First-principles data

[DFT (r2SCAN)] NbAsS (space group Immm), +1.5% uniaxial strain along [001]: mean density of states in a window of roughly ±0.2 eV centred on EF = 0.763 states/eV per atom, elastic strain energy = 1.743 meV per atom, applied uniaxial stress (σ > 0 for tension) = 2.277 GPa
[AM05] Al1 Pd4 Zn1 Zr2 (space group P-3m1): mean density of states in a window of roughly ±0.2 eV centred on EF = 0.646 states/eV per atom
[LDA (VWN)] L10 VPt, +1% equibiaxial strain in (001): mean density of states in a window of roughly ±0.2 eV centred on EF = 0.768 states/eV per atom, mean magnitude of the group velocity on the Fermi surface = 4.172 10⁵ m/s
[hybrid DFT (HSE06)] Al2 As1 In2 N3 (space group Pm): mean density of states in a window of roughly ±0.2 eV centred on EF = 0.085 states/eV per atom
[DFT (PBEsol)] Ca1 Te3 Y2 (space group P-3m1): mean density of states in a window of roughly ±0.2 eV centred on EF = 0.406 states/eV per atom, Hill shear modulus = 24.13 GPa, Young's modulus (Voigt–Reuss–Hill average) = 63.34 GPa, elastic stiffness constant C11 = 86.84 GPa, elastic stiffness constant C12 = 35.85 GPa, elastic stiffness constant C13 = 45.68 GPa
[HISS] D019 Fe3Sn (space group P63/mmc), +5.4% shear strain between [11-20] and [0001]: mean density of states in a window of roughly ±0.2 eV centred on EF = 0.294 states/eV per atom, spin polarization near EF = -25.09 %, largest single-site spin moment (m_max) = 3.127 μB, elastic strain energy = -40.57 meV per atom, shear stress = 3.744 GPa; vs lab value: unstrained Fe3Sn (P63/mmc): ordered moment = 2.27 μB (single crystal, for Fe, 2 K, SQUID saturation magnetisation per Fe)
[SCAN] Al1 Ni7 (space group I4/mmm): mean density of states in a window of roughly ±0.2 eV centred on EF = 0.900 states/eV per atom, spin polarization near EF = -55.67 %, largest single-site spin moment (m_max) = 0.742 μB
[DFT-LDA] Ba1 Nb2 O6 Sr1 (space group Fm-3m), at 10 GPa: mean density of states in a window of roughly ±0.2 eV centred on EF = 0.210 states/eV per atom